Simulation summary

We ran PET-OMat-S+D3(BJ) (machine-learned potential) on Cd2ZnSeTe2 (P3m1) and found that its volume is 30.4 Å³/atom.

We ran DFT-PBEsol on potassium metaniobate (KNbO3) (Pm-3m) (-0.75% (110) biaxial strain) and found that its volume is 12.7 Å³/atom. As measured, unstrained KNbO3 (P4mm) has a volume of 12.98 Å³/atom (diffraction).

We ran DFT (LDA) on a 2D slab of ZrSSe (fixed SnSSe cell) and found that its hole mass (harmonic mean over directions) is 0.190 m_e.

We ran DFT-PBEsol on Tl2MgZnH6 (Fm-3m) (+2.4% (110) biaxial strain) and found that its calculated band gap is 0.61 eV.

When Ge2SiN4 (Imma) (shear strain of +3.6% between the [001] and [100] directions) is calculated with DFT (LDA), the mean electron effective mass is 0.36 m_e.

When a 2D slab of CdSeMoO6 (strained +3% along both in-plane axes) is calculated with DFT (LDA), the ionization energy is 8.70 eV.

We ran DFT-PBEsol on a sheet of SnSe2 and found that its hole mass (harmonic mean over directions) is 0.341 m_e.

When L12 ScIn3 (-1% (001) biaxial strain) is calculated with PET-MAD-S 1.6 (machine-learned potential), the energy relative to the unstrained cell is 1.235 meV/atom and the mean in-plane stress, positive in tension is -0.884 GPa.

When anatase-type ZrO2 (I41/amd) is calculated with DFT (LDA), the volume is 13.9 Å³/atom. Experiment gives ZrO2 (P21/c) a volume of 11.70 Å³/atom (diffraction).

We ran PET-OMat-S (machine-learned potential) on Ba2SnTiO6 (P4/mmm) (+4.5% (001) biaxial strain) and found that its volume is 14.8 Å³/atom.

When Sr4Bi2O (I4/mmm) is calculated with DFT-PBE, the volume is 32.3 Å³/atom.

When SnGe3Se4 (Pm) (+2% uniaxial strain along [100], other dimensions held) is calculated with rev-vdW-DF2 (remark: doubtful), the hole mass (harmonic mean over directions) is 0.422 m_e.

When AgCu2Ge (Pm) (-1.5% uniaxial strain along [010]) is calculated with DFT-r2SCAN, the lattice constant a is 4.704 Å, the lattice constant b is 4.173 Å, the lattice constant c is 5.805 Å, the density is 8.969 g/cm³, the mean distance to the nearest neighbour is 2.556 Å and the shortest distance from Ge to its first shell of neighbours is 2.481 Å.

We ran DFT-r2SCAN on L10 NiFe (P4/mmm) (-4.5% biaxial strain in the (001) plane) and found that its calculated band gap is 0.00 eV.

We ran DFT-PBEsol on body-centered cubic nickel and found that its density of states within about 0.2 eV of the Fermi level is 1.685 states/eV per atom, its mean Fermi velocity is 2.662 10⁵ m/s, its spin polarisation near the Fermi level is -58.15 % and its largest spin moment on one atom is 0.522 μB. In experiments on Ni (Fm-3m), the ordered moment is 0.6 μB (for Ni, reduced to saturation at 0 K).

We ran DFT-PBE on niobium(III) nitride (NbN) (I41md) and found that its volume is 10.9 Å³/atom. Experiment gives NbN (Fm-3m) a volume of 10.52 Å³/atom (diffraction).

When Mg2GeTiO6 (Cc) is calculated with SevenNet-l3i5+D3(BJ) (machine-learned potential) (remark: without LO-TO splitting), the highest zone-center phonon frequency is 887 cm-1.

When Lu2FeC4 (Ibam) is calculated with DFT-PBE, the formation energy is -0.33 eV/atom.

We ran MACE-MPA-0 (machine-learned potential) on perovskite-type GdRh3B and found that its volume is 15.0 Å³/atom. Experimentally, it has a volume of 14.64 Å³/atom (diffraction).

When NbV (Cmmm) (-1.2% (010) biaxial strain) is calculated with DFT-PBE, the lowest optical phonon at the zone centre (negative if imaginary) is 137.0 cm⁻¹.

When SiSn (Cm) (+3% (001) biaxial strain) is calculated with revTPSS (remark: doubtful), the energy relative to the unstrained cell is 6.610 meV/atom.

When ScGaGeSiO7 (P1) is calculated with DFT (LDA), the hole mass (harmonic mean over directions) is 2.880 m_e.

We ran PBE+D3(BJ) on HfSSe (P-3m1) and found that its elastic constant C33 is 44.31 GPa, its elastic constant C44 is 12.76 GPa and its Poisson's ratio (Hill average) is 0.208.

When B1 potassium iodide is calculated with DFT-PBE, the calculated smallest direct gap is 3.936 eV. When it is measured, the band gap is 6.0 eV (rocksalt).

When Ni2VTeO6 (R3) is calculated with PBE+U, the volume is 11.1 Å³/atom.

We ran DFT-PBE on Au2PbS3 (Cc) (+0.5% uniaxial strain along [010]) and found that its hole mass (harmonic mean over directions) is 0.382 m_e.

When MgZnO2 (P3m1) (+2% (0001) biaxial strain) is calculated with PBE0@PBE, the calculated smallest direct gap is 4.098 eV. In the lab, MgZnO2 (alloy, P63mc) shows a band gap of 4.5 eV (film).

When YInGa6N8 (C2/m) is calculated with GFN1-xTB (tight binding), the volume is 10.9 Å³/atom.

We ran DFT-PBEsol on CaZnW2O8 (P2) (remark: doubtful) and found that its mean electron effective mass is 2.96 m_e.

When Hf5Zr2C7 (I4/mmm) (biaxially strained by -3% in the (001) plane, cell otherwise fixed) is calculated with PET-OMAD-S (machine-learned potential), the energy relative to the unstrained cell is 44.70 meV/atom and the mean in-plane stress, positive in tension is -21.26 GPa.

When MnFeAl12 (Amm2) is calculated with DFT-PBE, the formation energy is -0.18 eV/atom.

We ran PBE+D3(BJ) on ZrTiS2Se2 (Pm) (+1.2% (100) biaxial strain) (remark: doubtful) and found that its density of states within about 0.2 eV of the Fermi level is 0.108 states/eV per atom.